DFT results

Experimentally, C12H12N2Te2 (P-1) at ambient pressure has a volume of 11.63 Å³/atom (93 K, diffraction). When C12H12N2Te2 (P-1) (at 4 GPa) is calculated with r2SCAN+D3(BJ), the volume per atom is 9.4 A^3/atom.
Experimentally, C12H4Cl4S4 (P21/c) at ambient pressure has a volume of 14.94 Å³/atom (123 K, diffraction). We ran rVV10 on monoclinic C12H4Cl4S4 (P2_1/c) (at 2 GPa) and found that its volume per atom is 13.2 A^3/atom.
When LiBaBi (P63/mmc) is calculated with r2SCAN meta-GGA, the volume per atom is 33.5 A^3/atom.
We ran r2SCAN meta-GGA on monoclinic Bi3SbO2S4 (Cm) and found that its volume per atom is 23.7 A^3/atom.